DFT results

formula & symmetry & theory & result & observed \\
\hline
SrVMnB6 & Imm2 & r2SCAN & mean atomic volume 10 Å3/atom & - \\
Sc5Ga3 & Cmmm & r2SCAN & magnetic moment per atom 0.0 μB/atom & - \\
CsFeS4Sn & Cm, monoclinic & r²SCAN+rVV10 & magnetic moment per atom 0.0 μB/atom & - \\
C2N3TaTi4 & R-3m, rhombohedral & r2SCAN & mass per unit volume 7.31 g/cm³; energy above the lowest-energy combination of other phases 18 meV atom⁻¹; cohesion energy 7.14 eV/atom; D(EF) 0.35 per eV per atom & - \\
manganese monoboride & Cmcm, orthorhombic & PBE & largest atom-resolved magnetic moment 1.72 μB; magnetization 1.22 T; absolute spin polarisation at the Fermi level 4 %; energy of the lowest non-ferromagnetic order relative to the ferromagnetic state 24 meV per magnetic atom & saturation moment per atom = 0.77 μB (10 K, vibrating-sample magnetometry) \\
NbO6Sr2Zr & P21/c, monoclinic & r2SCAN & mean atomic volume 13 Å3/atom & - \\
Cu2F5K & Pmc21, orthorhombic & r2SCAN & ΔEf -2.1 eV/atom & - \\
Bi2PdY2 & Pn-3m, cubic & PBE & mean atomic volume 29 Å3/atom & - \\